Simulation summary

Within GGA-PBE, B2Ta (space group R-3m) is found to have a volume of 9.8 Å³/atom. In experiments on B2Ta (P6/mmm), the volume is 8.90 Å³/atom (diffraction).

Within DD-r²SCANH with spin-orbit coupling, CsO4ScSi (space group F-43m) is found to have an excess of the least direct gap over the band gap by DD-r2SCANH of 0.00 eV.

Mn2NaO6Pr (space group Pmn21) was studied in r²SCAN, where its largest altermagnetic splitting equals 0.18 eV, its mean altermagnetic splitting equals 0.016 eV and its lead of the best altermagnetic order over the best other equals 5.6 meV per magnetic atom.

Within HSE, Sm2MnFeO6 (space group P21/c) (remark: 4f levels left out) is found to have a band gap by HSE06 of 2.07 eV.

LaN3W (space group Pna21) was studied in r²SCAN+rVV10, where its density equals 9.44 g/cm³, its energy above competing phases equals 6 meV/atom and its cohesive energy equals 6.69 eV/atom.

Within r²SCAN+rVV10, AlBaF6Rb (space group F-43m) is found to have an energy of formation of -3.90 eV/atom.

HfMn2Sn (space group Fm-3m) was studied in r²SCAN, where its largest atomic moment equals 3.44 μB, its magnetisation equals 1.00 T, its size of the spin polarisation at Fermi level equals 46 % and its lead of parallel spins over the best other order equals 51 meV per magnetic atom.

Within GGA-PBE, BBeH6K (space group P21) is found to have a volume of 11.6 Å³/atom.

Within r²SCAN, Be2FeNiSi (space group I4mm) is found to have a bulk modulus of 202 GPa.

CaFe2MnO6 (space group Amm2) was studied in r²SCAN+U (remark: the magnetic order is undecided), where its net moment equals 0.00 μB/atom.

Within r²SCAN, B6Ti3W (space group Amm2) is found to have an energy of formation of -0.98 eV/atom.

BBeF5 (space group P31c) was studied in r²SCAN, where its computed least direct gap equals 9.37 eV.

CoFe2N4Re (space group I-42m) was studied in r²SCAN, where its energy of formation equals -0.04 eV/atom.

Within r²SCAN+rVV10, AgInTe2 (space group P-4m2) is found to have a density of 5.94 g/cm³, an energy above competing phases of 10 meV/atom and a cohesive energy of 3.02 eV/atom. As measured, AgInTe2 (I-42d) has a cohesive energy of 2.68 eV per atom (heat of atomization). As measured, AgInTe2 (chalcopyrite, I-42d) has a density of 6.12 g/cm³ (X-ray).

Within r²SCAN+rVV10, La2Na2Se5Sn (space group Cm) is found to have a net moment of 0.00 μB/atom.

Al2O13Si5 (space group C2) was studied in r²SCAN+D4, where its net moment equals 0.00 μB/atom.

Within r²SCAN, CsKPt (space group Pnma) is found to have an energy of formation of -0.10 eV/atom.

Within r²SCAN, MnCoIrSi (space group I-4m2) is found to have a volume of 12.5 Å³/atom.

GdAuBi (space group F-43m) was studied in r²SCAN, where its shear modulus equals 8 GPa and its Young's modulus equals 22 GPa.

CrMn3O8Zn2 (space group C2/m) was studied in r²SCAN+rVV10, where its computed band gap equals 0.00 eV.

Within HSE06+D3, AlBrSe (space group Pnma) is found to have a net moment of 0.00 μB/atom.

Within r²SCAN, AsB (space group R3m) is found to have a density of 5.21 g/cm³, an energy above competing phases of 27 meV/atom and a cohesive energy of 4.63 eV/atom. In experiments on AsB (F-43m), the density is 5.22 g/cm³.

BaI6Pb2 (space group R-3) was studied in r²SCAN+rVV10, where its volume equals 45.2 Å³/atom.

Within r²SCAN+rVV10, SrLuCuCoO5 (space group P4mm) is found to have a largest atomic moment of 2.56 μB, a magnetisation of 0.00 T and a lead of parallel spins over the best other order of -200 meV per magnetic atom.

K3CuF6 (space group Fm-3m) was studied in r²SCAN, where its largest atomic moment equals 1.23 μB, its magnetisation equals 0.00 T and its lead of parallel spins over the best other order equals -2 meV per magnetic atom.

Within r²SCAN, CoNiP (space group F-43m) is found to have a density of 7.18 g/cm³, an energy above competing phases of -16 meV/atom, a cohesive energy of 4.76 eV/atom and a states at Fermi level of 0.41 per eV per atom.

Within HSE06 with spin-orbit coupling, TlLuMg3S5 (space group P2/m) is found to have a computed band gap of 1.92 eV.

Within r²SCAN+rVV10, I6La2Sr (space group Fmmm) is found to have a volume of 37.0 Å³/atom.

Within r²SCAN, RbBrCl2 (space group R-3m) is found to have a density of 3.19 g/cm³, an energy above competing phases of -48 meV/atom and a cohesive energy of 2.38 eV/atom.

MnS7Y4 (space group Cm) was studied in r²SCAN, where its volume equals 22.0 Å³/atom.

Within r²SCAN+rVV10, Br5CPr3 (space group P-1) is found to have a density of 4.98 g/cm³ and an energy above competing phases of -5 meV/atom.

CrFO4Se (space group P4/n) was studied in r²SCAN+U, where its density equals 4.45 g/cm³ and its energy above competing phases equals -23 meV/atom.